First-principles data

GaGeBr (Cmcm, orthorhombic)
functional: HSEsol
enthalpy of formation: -0.4 eV per atom

Ga₃Mn₅ (Cmmm, orthorhombic)
functional: r2SCAN
enthalpy of formation: -0.2 eV per atom

GaTa₃C₂ (P6₃/mmc, hexagonal)
functional: r2SCAN
enthalpy of formation: -0.6 eV per atom

Nb₃ScO₉ (P2₁/m, monoclinic)
functional: r2SCAN
enthalpy of formation: -3.1 eV per atom

InGeSe (R3̄m, rhombohedral)
functional: r2SCAN
enthalpy of formation: -0.4 eV per atom

monoclinic digallium triselenide
functional: r2SCAN+rVV10
enthalpy of formation: -0.7 eV per atom
experimental value: Ga2Se3 (phase not stated): formation enthalpy = -406 kJ/mol (298 K, emf cell)

W₃Sr₅O₁₄ (Aea2, orthorhombic)
functional: r2SCAN
enthalpy of formation: -2.9 eV per atom

Bi₃Tm₄Te (Cmmm, orthorhombic)
functional: r2SCAN+rVV10
enthalpy of formation: -1.2 eV per atom

TaZn2 (P63/mmc)
functional: r2SCAN
enthalpy of formation: -0.2 eV per atom

V₅S₈ (pentavanadium octasulfide) (C2/m, monoclinic)
functional: r2SCAN+rVV10
enthalpy of formation: -1.2 eV per atom

V₂ZnSrO₇ (P2₁/c, monoclinic)
functional: r2SCAN+U
enthalpy of formation: -2.5 eV per atom

AlSe (R-3m)
functional: HSE06+D3
enthalpy of formation: -0.8 eV per atom

GaTi₃C₂ MAX phase
functional: r2SCAN
enthalpy of formation: -0.9 eV per atom

Ho₆CaSe₈ (Fm3̄m, cubic)
functional: r2SCAN
enthalpy of formation: -2.1 eV per atom

Ag₂PdS (Cmcm, orthorhombic)
functional: PBEsol
enthalpy of formation: -0.2 eV per atom

CuPd₄Fe₃ (P4/mmm, tetragonal)
functional: r2SCAN
enthalpy of formation: -0.1 eV per atom

ordered Cd₀.₅Zn₀.₅S (Pmn2₁, orthorhombic)
functional: r2SCAN+rVV10
enthalpy of formation: -0.9 eV per atom

Ti3AlC2 (P63/mmc)
functional: r2SCAN
enthalpy of formation: -0.9 eV per atom

ordered Mg₀.₂Zn₀.₈O (Cm, monoclinic)
functional: HSE06
enthalpy of formation: -1.8 eV per atom

scheelite-type PbWO4 (I41/a)
functional: r2SCANh
enthalpy of formation: -2.0 eV per atom
experimental value: formation enthalpy = -1121 kJ/mol (298 K, Kubaschewski's thermochemical tables)

B2 YCd (Pm-3m)
functional: r2SCAN
enthalpy of formation: -0.4 eV per atom

Zr₂GeTe (R3m, rhombohedral)
functional: r2SCAN+rVV10
enthalpy of formation: -1.0 eV per atom

CdCu₃O₄ (Pm3̄n, cubic)
functional: r2SCAN+U
enthalpy of formation: -0.9 eV per atom

CoLaSb₂ (P4/nmm, tetragonal)
functional: r2SCAN
enthalpy of formation: -0.7 eV per atom

In₃AgSr₂ (P3m1, trigonal)
functional: r2SCAN
enthalpy of formation: -0.5 eV per atom

SnCdLi₂ (Fm3̄m, cubic)
functional: r2SCAN
enthalpy of formation: -0.3 eV per atom

BaTe₂O₆ (Cmcm, orthorhombic)
functional: r2SCAN+rVV10
enthalpy of formation: -1.8 eV per atom

CdIn7 (Fm-3m)
functional: r2SCAN
enthalpy of formation: 0.0 eV per atom

BaTi2As2O (P4/mmm)
functional: r2SCAN
enthalpy of formation: -1.8 eV per atom

CoCdMg₃₀O₃₂ (P4/mmm, tetragonal)
functional: r2SCAN+U
enthalpy of formation: -2.9 eV per atom

pseudobrookite TiSc₂O₅
functional: r2SCANh
enthalpy of formation: -3.7 eV per atom

Pt2Si3 (P63/mmc)
functional: r2SCAN
enthalpy of formation: -0.5 eV per atom